Calculated properties

According to hybrid DFT (HSE06), GaAl4Sb5 [Cm] has a CBM effective mass of 0.22 m0. According to MACE-MPA-0 (machine-learned potential), InAl3Sb2As2 [Cm] has a Debye temperature Θ_D from the average sound velocity of 253.8 K. According to PET-OMat-S (machine-learned potential), Cd3HgTl4Cl4 [I-42m] (+2.4% biaxial strain in the (001) plane) (remark: without LO-TO splitting) has a highest phonon wavenumber at q = 0 (without LO–TO splitting) of 103 cm⁻¹. According to DFT (PBEsol), TaNb4 [R-3m] (on the lattice of TaMo4) has a density of states within about 0.2 eV of the Fermi energy of 1.285 states/eV per atom. According to DFT (r2SCAN), Ga2Al2BAs5 [R3m] (+1.5% biaxial strain in the (10-10) plane, other dimensions held) (remark: without LO-TO splitting) has a highest phonon wavenumber at q = 0 (without LO–TO splitting) of 621 cm⁻¹. According to HSE06+BSE, Ag2Al2SeS3 [C2] has a refractive index at λ = 589 nm from the Bethe–Salpeter equation of 2.591. At the DFT (PBEsol) level, Au3In [Pmmn] (at 3 GPa) (remark: without LO-TO splitting) shows a highest phonon wavenumber at q = 0 (without LO–TO splitting) of 166 cm⁻¹. As measured, As2Se3 (P21/c) at ambient pressure has a volume of 25.93 Å³/atom (diffraction). According to r²SCAN+D3(BJ), As2Se3 [P-3m1] (at 2 GPa) has a cell volume per atom of 22.2 Å^3/atom. At the DFT (PBEsol) level, Ag3In3Te5Se [Cm] shows a formation energy per atom of -0.19 eV per atom. At the DFT (r2SCAN) level, MgZr3 [I4/mmm] (+1.5% biaxial strain in the (001) plane, other dimensions held) shows an energy difference ΔE with respect to the unstrained lattice of 5.846 meV/atom and a mean in-plane normal stress in the tension-positive convention of 2.678 GPa. At the DFT (PBEsol) level, MgHf3N4 [Pm-3m] (+1.2% shear strain between [001] and [110]) shows a frequency of the lowest Γ-point optical mode (negative values denote imaginary frequencies) of 138.9 cm⁻¹. At the DFT (r2SCAN) level, Cr2AlB [P63/mmc] (+1.6% uniaxial strain along [11-20]) shows a frequency of the lowest Γ-point optical mode (negative values denote imaginary frequencies) of 119.4 cm⁻¹. According to PET-OMAD-S (machine-learned potential), Hf2Sn [I4/mmm] has a C11 of 126.0 GPa, a C12 of 140.1 GPa, a C13 of 78.05 GPa, a C33 of 176.5 GPa and a C44 of 88.39 GPa. At the DFT (r2SCAN) level, ScZrNi2 [Fm-3m] shows a formation energy per atom of -0.42 eV per atom. According to HSEsol, Hf3Te2 [I4/mmm] has a theoretical bandgap energy of 0.00 eV. At the r²SCAN+SOC level, LuCuSi [P6_3/mmc] shows a formation energy per atom of -0.69 eV per atom.